First-principles data

Formula	Space group	Case	Theory	Remark	Result	measured
Al2TaNbO8	Cm	+2% biaxial strain in the (010) plane	GGA-PBE	-	a-axis length 12.50 Å; b lattice parameter 3.752 Å; cell parameter along the c axis 6.654 Å; ρ 5.091 g cm⁻³; avg. NN distance r_NN 1.885 Å; shortest O–neighbor distance in the first coordination shell 1.808 Å	-
CdHgS2	P4/mmm	on the lattice of MgHgS2	GGA-PBE	without LO-TO splitting	ω_max(Γ) 261 cm-1	-
elpasolite AgCs2SbCl6	-	+1.8% shear strain between [110] and [001]	TPSS	doubtful	hole effective mass (harmonic mean over directions) 0.430 m0	-
TiSiC2	P3m1	-	SevenNet-l3i5 (machine-learned potential)	-	volume per atom 12 Å³/atom	-
Zn5STe4	R3m	-	Stillinger-Weber (force field)	-	lowest zone-center optical phonon frequency (negative if imaginary) 36.90 cm-1	-
ordered Cd0.5Zn0.5GeO3	R3	-	HSE06@PBE	-	calculated band-gap energy 3.7 eV	-
intermetallic Fe2Co3Pt	Cmmm	-	EAM (force field)	-	volume per atom 11 Å³/atom	-
L12-ordered AuFe3	-	-	MACE-MPA-0 (machine-learned potential)	-	longitudinal wave velocity of the polycrystalline aggregate 4.670 km s⁻¹; shear sound speed (polycrystalline) 2.322 km s⁻¹; elastic Debye temperature θ_D 325.7 K	-
C15 MgZn2	Fd-3m	-	r²SCAN	-	ρ 5.348 g cm⁻³; avg. NN distance r_NN 2.720 Å; a-axis length 7.276 Å; mean bond length between the Mg site and its 16 nearest neighbours 3.050 Å	MgZn2 (η', distorted Ni2In (B8_2) type, P21/m): density 4.34 g/cm³ (density from lattice constants, precipitate in Al-Zn-Mg alloy, electron diffraction)
BaFe2P2O8	P-1	+1.6% uniaxial strain along [010]	r²SCAN	-	volume per atom 12 Å³/atom	-
HgZnTe2	R3m	-	PET-MAD-S 1.6 (machine-learned potential)	-	lowest zone-center optical phonon frequency (negative if imaginary) 31.53 cm-1	-
LaYAl2O6 (lanthanum yttrium aluminum oxide)	R32	-	SevenNet-0 (machine-learned potential)	without LO-TO splitting	ω_max(Γ) 728 cm-1	-
intermetallic NbAg	Pm-3m	-	r²SCAN	-	volume per atom 18 Å³/atom	-
ZnNi3O4	R-3m	+1% biaxial strain in the (0001) plane	rigid-ion Morse (force field)	-	energy difference ΔE with respect to the unstrained lattice 2.173 meV/atom; average in-plane stress (tensile positive) 3.740 GPa	-
Hg4Sb (mercury antimonide)	R-3m	at 1.5 GPa	GGA-PBE	-	calculated band-gap energy 0.0 eV	-
NbSnO4 (niobium tin oxide)	R-3m	-	GGA-PBEsol	-	ΔE_f -2.1 eV/atom	-
rutile-type SiO2	-	-	GGA-PBE	-	volume per atom 8 Å³/atom	volume 7.75 Å³/atom (diffraction)
Na2H6SeSO10	P1	-	GGA-PBEsol	-	a-axis length 5.541 Å; b lattice parameter 5.564 Å; cell parameter along the c axis 8.043 Å; ρ 2.392 g cm⁻³; avg. NN distance r_NN 1.355 Å	-
LiNbS3 (lithium niobium sulfide)	R3c	-	GGA-PBEsol	doubtful: it includes the strain energy of another functional's geometry	ΔE_f -1.0 eV/atom	-
ordered Ba0.5Sr0.5ZrTe3	P-6m2	-	GGA-PBE	-	ρ 5.677 g cm⁻³; avg. NN distance r_NN 3.096 Å; a-axis length 7.751 Å; cell parameter along the c axis 6.595 Å; mean bond length between the Te site and its 2 nearest neighbours 2.901 Å	-
SnSi5Ge6	Pmm2	-	GFN1-xTB (tight binding)	-	volume per atom 24 Å³/atom	-
ZnMg2Se2S	Cmc2_1	on the lattice of Mg2CdSe2S	GGA-PBEsol	-	calculated minimum vertical band gap 2.085 eV	-
SbNbO4	Cmmm	at 4 GPa	GGA-PBEsol	doubtful	lowest zone-center optical phonon frequency (negative if imaginary) -181.3 cm-1	-
Na2HgO2 (sodium mercury oxide)	I4/mmm	+1.6% biaxial strain in the (001) plane	GGA-PBE	-	static ε_r 8	-
Co2NiSi6 (cobalt nickel silicide)	I4/mmm	+1.6% biaxial strain in the (110) plane, other dimensions held	GGA-PBE	-	avg. NN distance r_NN 2.342 Å; shortest Co–neighbor distance in the first coordination shell 2.329 Å; maximum first-shell bond length around cobalt 2.364 Å	-
Nb4HfC2N3	R3m	at 8 GPa	TPSS	-	volume per atom 11 Å³/atom	-
LiBiZr2Se6	Pmm2	-	LDA	-	volume per atom 28 Å³/atom	-
ScBN2	P-6m2	-	optB88-vdW	-	ΔE_f -0.1 eV/atom	-
Zr6BSnSi	P-6	-	PET-OMat-S (machine-learned potential)	-	volume per atom 20 Å³/atom	-
zinc-blende AlP	-	-	PBE0	-	calculated minimum vertical band gap 5.144 eV	smallest direct gap 3.62 eV (zincblende, 300 K, excitonic gap, photoluminescence)
InYAl2N4 (indium yttrium aluminum nitride)	Cm	-	AM05	-	hole effective mass (harmonic mean over directions) 1.587 m0	-
RuLa2SbO6	Fm-3m	-	LDA	-	lowest zone-center optical phonon frequency (negative if imaginary) -239.6 cm-1	-